First-principles data

We ran DFT-r2SCAN on Rb₂SCl₆ (Fm3̄m) ([111] axis strained uniaxially by +0.5%) and found that its static k value is 7.9.
When Na₂LiInBr₂Cl₄ (P1) ([100] axis strained uniaxially by +1.6%) is calculated with DFT-PBEsol, the cell volume per atom is 26.6 Å^3/atom.
We ran DFT-HSE06 on VZrCN (R3m) and found that its bulk elastic modulus is 286 GPa.
We ran DFT-HSE06 on Rb₂AuCl (Cmcm) and found that its cell volume per atom is 38.0 Å^3/atom.
We ran PET-OMAD-S (machine-learned potential) on Ta2W2Re (I4mm) and found that its E_form is -0.15 eV per atom.
In experiments on unstrained HfSe2 (P-3m1), the band gap is 1.1 eV. We ran M08-SO on 1T-HfSe₂ (+1.5% (0001) biaxial strain) and found that its calculated VBM–CBM gap is 3.41 eV.
When CaCu₂In (Fm3̄m) is calculated with DFT-PBEsol (remark: without LO-TO splitting), the top zone-centre optical mode is 232 cm-1.
When VRuSi (I4mm) (on the lattice of MoRuSi) is calculated with DFT-PBEsol, the calculated VBM–CBM gap is 0.00 eV.
When Mg₂GeO₄ (Fd3̄m) ([001] axis strained uniaxially by +2.4%) is calculated with r2SCAN-L, the E(ε) − E(0) is 2.702 meV atom⁻¹ and the longitudinal stress in uniaxial tension (+) or compression (−) is 5.088 GPa.
We ran DFT-r2SCAN on LiBrF₆ (R3̄m) (remark: doubtful: two programs disagree under PBEsol) and found that its hole conductivity effective mass (directional harmonic mean) is 1.344 m0.
We ran DFT-r2SCAN on ZrCo2Si2 (I4/mmm) and found that its E_form is -0.76 eV per atom.
When RhPd₃ (I4/mmm) is calculated with vdW-DF2, the density of states N(E) averaged over approximately EF ± 0.2 eV is 1.589 states/eV per atom, the mean Fermi speed is 2.736 10⁵ m/s, the degree of spin polarisation around EF is -15.67 % and the maximum atom-resolved spin moment is 1.157 μ_B.
When LiClF₂ (C2/m) is calculated with DFT-PBEsol (remark: without LO-TO splitting), the top zone-centre optical mode is 486 cm-1.
When MgZrIrTl (F-43m) is calculated with DFT-PBEsol (remark: without LO-TO splitting), the top zone-centre optical mode is 282 cm-1.
We ran PET-OMat-S (machine-learned potential) on Pt3Zn2Al (Cmmm) and found that its cell volume per atom is 14.7 Å^3/atom.
We ran GW (G₀W₀@r2SCAN) on ordered Ga₀.₅Al₀.₅N (P4̄m2) (-0.8% (001) biaxial strain) (remark: doubtful: the differences between the cells may be largely numerical noise or rounding) and found that its calculated min. direct gap is 4.480 eV.
When CsCu₃Se₂ (P3̄m1) is calculated with PET-MAD-S 1.6+D3(BJ) (machine-learned potential), the min. optical phonon freq. at Γ (imag. as negative) is 43.22 cm-1.
When rutile-type RuO₂ is calculated with optB86b-vdW, the density of states N(E) averaged over approximately EF ± 0.2 eV is 0.590 states/eV per atom.
When SrB₂SiS₆ (P1) is calculated with vdW-DF3-opt1 (remark: doubtful), the conduction-band effective mass is 0.43 m0.
We ran r2SCAN+SOC on CdSnAsSb (Cm) and found that its density of states N(E) averaged over approximately EF ± 0.4 eV is 0.072 states/eV per atom.
We ran DFT-r2SCAN on YTa₂Ga₄ (I4/mmm) and found that its density of states N(E) averaged over approximately EF ± 0.2 eV is 0.369 states/eV per atom.
Experiment gives unstrained SrSnO3 (perovskite, Pnma) a static permittivity of 18 (ceramic, 293 K, at 1 MHz). When SrSnO₃ (Cmcm) (under uniaxial strain of +1.6% in the [100] direction, other dimensions fixed) is calculated with DFT-PBEsol, the static k value is 13.4.
When Cd₄Zn₂SSe₅ (P3m1) is calculated with DFT-PBEsol (remark: without LO-TO splitting), the top zone-centre optical mode is 310 cm-1.
We ran DFT (LDA) on Cd₃ZnSeTe₃ (R3m) and found that its cell volume per atom is 30.1 Å^3/atom.
We ran DFT-PBEsol on AgScI4 (I-4) (at 3 GPa) and found that its static k value is 7.2.
When TiSeTe (P6₃mc) is calculated with HSE06+D3(BJ), the cell volume per atom is 23.1 Å^3/atom.
When CaRu₂O₆ (P3̄1m) is calculated with DFT-r2SCAN, the lattice parameter a is 5.213 Å, the c lattice constant is 4.780 Å, the ρ is 4.993 g/cm^3 and the average distance from each atom to its closest neighbor is 1.980 Å.
When HfTiTa4 (F-43m) is calculated with PET-OMat-S (machine-learned potential) (remark: without LO-TO splitting), the top zone-centre optical mode is 242 cm-1.
We ran DFT-PBEsol on Al₄C₂SSe (I4̄) and found that its static k value is 11.3.
We ran DFT-PBEsol on SnGeSi₄ (P3m1) and found that its G_VRH is 50.17 GPa, its polycrystalline Young's modulus (Hill) is 123.4 GPa, its elastic tensor component C11 is 147.9 GPa, its elastic tensor component C12 is 42.21 GPa, its elastic tensor component C13 is 35.45 GPa and its elastic tensor component C33 is 164.1 GPa.
When Zr2Co2FeNi (C2/m) (on the lattice of Zr2Co2NiPd) is calculated with DFT-r2SCAN, the calculated VBM–CBM gap is 0.00 eV.
When Mg4LaZn (P4/mmm) is calculated with DFT-PBEsol, the cell volume per atom is 22.9 Å^3/atom.